Simulation summary

Task: estimate the r²SCAN result for O₂Si (space group P6₃22).
Answer: average volume per atom 15.7 A^3/atom
As measured, O2Si (P3121) has a volume of 12.56 Å³/atom (diffraction).

Task: estimate the SevenNet-l3i5 (machine-learned potential) result for Al₂CaNi₃ (space group P6/mmm) (at 4 GPa).
Answer: average volume per atom 14.7 A^3/atom

Q: What does DFT-LDA give for MnGa (space group Cmcm)?
A: The average volume per atom is 12.8 A^3/atom.

Q: What does GGA-PBEsol give for Ni2AuIn2 (space group P3m1)?
A: The average volume per atom is 16.6 A^3/atom.

Q: What does WC give for Au3Ag (space group I4/mmm)?
A: The average volume per atom is 17.0 A^3/atom.

Q: What does optPBE-vdW give for In4GaAsSb4 (space group Imm2) (-1.2% biaxial strain in the (001) plane)?
A: The average volume per atom is 33.8 A^3/atom.

Task: estimate the GGA-PBEsol result for GeMoO₂ (space group C2/m) (-2% biaxial strain in the (010) plane).
Answer: average volume per atom 11.4 A^3/atom

Task: estimate the HSE result for MgHgGe2As3P (space group P1).
Answer: average volume per atom 24.2 A^3/atom

Task: estimate the HSE result for Na₂SnSrTe₄ (space group I-42m).
Answer: average volume per atom 32.5 A^3/atom

Task: estimate the PET-OMat-S (machine-learned potential) result for Ag₃Ba₂Ga (space group Pmm2).
Answer: average volume per atom 30.2 A^3/atom

Task: estimate the HISS result for 2H-SZn.
Answer: average volume per atom 19.6 A^3/atom
In experiments on it, the volume is 19.81 Å³/atom (diffraction).

Q: What does HISS give for In₃MgSc₂ (space group P2/m)?
A: The average volume per atom is 22.2 A^3/atom.

Q: What does PET-OMAD-S (machine-learned potential) give for tetragonal HfO₂ (+3% biaxial strain in the (110) plane)?
A: The average volume per atom is 11.4 A^3/atom.
As measured, unstrained HfO2 (P21/c) has a volume of 11.53 Å³/atom (diffraction).

Task: estimate the GGA-PBEsol result for Ir₂Nb₃Ta₃ (space group R32).
Answer: average volume per atom 16.7 A^3/atom

Q: What does r2SCAN+SOC give for CuPtTi₄ (space group P4/mmm)?
A: The average volume per atom is 15.6 A^3/atom.

Task: estimate the DFT-LDA result for HfRuCoSi (space group F-43m).
Answer: average volume per atom 13.3 A^3/atom

Task: estimate the PBE0 result for MgCu2HfTe4 (space group I-42m).
Answer: average volume per atom 30.3 A^3/atom

Q: What does PET-OMat-S (machine-learned potential) give for Si₃Sn (space group Pmmn)?
A: The average volume per atom is 23.8 A^3/atom.

Q: What does AM05 give for InSr₄Zn (space group P4/mmm)?
A: The average volume per atom is 36.6 A^3/atom.

Task: estimate the BEEF-vdW result for BHf (space group P2₁/m).
Answer: average volume per atom 13.0 A^3/atom

Q: What does r²SCAN give for As₂BaO₈Zr (space group C2/m)?
A: The average volume per atom is 16.0 A^3/atom.

Q: What does DFT-LDA give for CrB-type BMo?
A: The average volume per atom is 10.0 A^3/atom.
Measurements on BMo (I41/amd) find a volume of 10.23 Å³/atom (diffraction).

Q: What does GGA-PBEsol give for CaCuPtSi2 (space group I-4m2) (+1.2% biaxial strain in the (001) plane)?
A: The average volume per atom is 16.7 A^3/atom.

Q: What does HISS give for AsPSiSr (space group I2₁2₁2₁)?
A: The average volume per atom is 24.1 A^3/atom.

Q: What does HSE give for CN₂Nb₄Si (space group Pmm2)?
A: The average volume per atom is 12.3 A^3/atom.

Task: estimate the GGA-PBEsol result for GaInPSb (space group R3m).
Answer: average volume per atom 27.0 A^3/atom

Q: What does GGA-PBEsol give for Bi₂OTe₂ (space group Cmc2₁)?
A: The average volume per atom is 28.1 A^3/atom.

Q: What does SevenNet-0 (machine-learned potential) give for CaIn₂O₄ (space group Fd-3m) (-1.2% biaxial strain in the (001) plane)?
A: The average volume per atom is 14.7 A^3/atom.

Q: What does DFT-LDA give for TeTi (space group P-6m2)?
A: The average volume per atom is 19.8 A^3/atom.
In experiments on TeTi (P63/mmc), the volume is 20.34 Å³/atom (diffraction).

Q: What does Stillinger-Weber (force field) give for Cd₅Hg₂S₆Se (space group Imm2)?
A: The average volume per atom is 25.3 A^3/atom.

Task: estimate the r²SCAN result for NOP (space group P3₂).
Answer: average volume per atom 11.2 A^3/atom

Task: estimate the r²SCAN result for Al₃MoRhRu₃ (space group Amm2).
Answer: average volume per atom 13.7 A^3/atom